At the DFT-PBEsol level, HfRuSi (space group F-43m) (constrained to the VRuSi lattice) shows a DOS near E_F (about ±0.2 eV) of 1.177 states/eV per atom and a mean Fermi velocity ⟨v_F⟩ of 3.292 10⁵ m/s. At the GW (G₀W₀@PBE) level, ordered Ge0.75Si0.25O2 (space group R-3) shows a calculated band gap of 3.15 eV. According to DFT-PBEsol, HfSnO4 (space group Cmmm) (+2% biaxial strain in the (001) plane) has a calculated band gap of 1.93 eV. According to DFT-PBE, CuKNa2O2 (space group I4mm) has a calculated band gap of 1.59 eV. At the DFT (LDA) level, Hf8O13 (space group R-3) (+1.6% biaxial strain in the (10-10) plane) (remark: doubtful) shows a directional harmonic mean hole mass ⟨1/m_h*⟩⁻¹ of 0.756 m₀. According to rev-vdW-DF2, MoS2 (space group Pa-3) (at 1.5 GPa) has a lattice parameter a of 5.896 angstrom, a density ρ of 5.186 g/cm³ and a mean distance to the closest neighbouring atom of 2.426 angstrom. Measurements on MoS2 (molybdenite, P63/mmc) at ambient pressure find a density of 5.06 g/cm³. According to DFT-PBE, TaVFe (space group Amm2) has a V/N of 14.0 A^3/atom. According to DFT-PBE, N2SiZn (space group P3m1) has a directional harmonic mean hole mass ⟨1/m_h*⟩⁻¹ of 0.607 m₀, a polycrystalline shear modulus in the Voigt-Reuss-Hill approximation of 91.85 GPa, an aggregate Young's modulus Y (VRH) of 233.1 GPa, a C11 of 301.6 GPa and a C12 of 114.0 GPa. At the PET-MAD-S 1.6 (machine-learned potential) level, ordered Sc0.8Al0.2N (space group R-3m) ([0001] axis strained uniaxially by -2.4%) shows an E(ε) − E(0) of 8.413 meV atom⁻¹ and an axial stress under uniaxial loading (tensile positive) of -10.55 GPa. According to revPBE, CoGeNiSi (space group P2_1) ((001)-plane biaxial strain: -1%) has a DOS near E_F (about ±0.2 eV) of 0.453 states/eV per atom. At the PBE+U level, Ba3MgMnO6 (space group R-3c) shows a ΔH_f of -2.77 eV/atom. At the DFT (LDA) level, Ba2NiCdC6 (space group Fm-3m) shows a DOS near E_F (about ±0.2 eV) of 1.217 states/eV per atom and a largest single-site spin moment (m_max) of 0.000 Bohr magnetons. According to DFT-r2SCAN, As2BaPd2 (space group P4/mmm) (remark: without LO-TO splitting) has a highest-frequency Γ mode without LO–TO splitting of 217 cm^-1. According to DFT-PBE, Li3Sb (space group Fm-3m) (constrained to the Li3Bi lattice) has a calculated direct band gap of 1.819 eV. As measured, Li3Sb (Fm-3m) has a smallest direct gap of 3.1 eV (film, optical). At the DFT-r2SCAN level, CSi5 (space group P-6m2) shows a ΔH_f of 0.28 eV/atom. According to DFT (LDA), Zn6B2C3O3 (space group Pmm2) has a V/N of 11.0 A^3/atom.